Simulation summary

hexagonal BaBr$_2$, +1.5% [1-100] uniaxial strain; GW (G0W0 from r2SCAN); calculated minimum vertical band gap: 6.039 eV
MgIn$_2$GeN$_4$ [I-4, no. 82]; r²SCAN; m$_e$*: 0.14 m_0
La$_2$Rh [Fm-3m, no. 225]; PET-OMat-S (machine-learned potential) (remark: without LO-TO splitting); highest-frequency Γ mode without LO–TO splitting: 92 1/cm
Fe6BSi2 [P-62m]; r²SCAN; ΔH$_f$: -0.27 eV/atom
In$_2$SbAs [P-4m2, no. 115]; DFT-LDA; ΔH$_f$: -0.12 eV/atom
MnAlSn [I4mm]; HSE (remark: without LO-TO splitting); highest-frequency Γ mode without LO–TO splitting: 387 1/cm
WVRh$_6$ [P-6m2, no. 187]; MACE-MPA-0 (machine-learned potential); minimum optical phonon frequency ω$_{min}$ at the Γ point (imaginary modes negative): 104.4 1/cm
SiF4 [I-43m]; rVV10; minimum optical phonon frequency ω$_{min}$ at the Γ point (imaginary modes negative): 113.1 1/cm
TiV$_2$CN$_2$ [P3m1, no. 156], keeping the TiW$_2$CN$_2$ lattice; r²SCAN; spin polarisation of the electronic states near the Fermi level: -60.99 %; maximum local spin moment: 0.689 μ_B
RbInI2 [C2/c]; PET-OMat-S (machine-learned potential); ΔH$_f$: -1.09 eV/atom
InVO$_4$ [I4$_1$/a, no. 88]; MACE-MPA-0 (machine-learned potential); cell volume per atom: 11.5 Å3/atom; vs experiment: InVO4 (Cmcm): volume = 13.53 Å³/atom (diffraction)
Sr$_4$SnTe$_5$ [R-3m, no. 166]; DD-RSH-CAM; calculated E$_{gap}$: 2.17 eV
Rh2O3(II)-type In$_2$O$_3$, under biaxial strain of +1.5% in the (001) plane; GGA-PBEsol (remark: doubtful); mean clamped-ion dielectric constant: 5.587; directionally averaged long-wavelength refractive index: 2.364; vs experiment: unstrained In2O3 (Ia-3): electronic permittivity = 4.5, refractive index = 2.05 (298 K, at photon energy near the band gap)
Ca$_2$In$_3$GaTe$_8$ [Pm, no. 6], under biaxial strain of +1.2% in the (010) plane; r²SCAN; total energy per atom referenced to zero strain: 1.926 meV per atom; ⟨σ$_∥$⟩ (tension positive): 0.741 GPa
Cd$_2$Mg$_3$S$_2$Te$_3$ [R3m, no. 160]; AM05; cell volume per atom: 29.8 Å3/atom
Sc$_2$S$_2$Te [Immm, no. 71], under biaxial strain of +4.5% in the (100) plane; GGA-PBEsol; total energy per atom referenced to zero strain: 32.67 meV per atom; ⟨σ$_∥$⟩ (tension positive): 4.653 GPa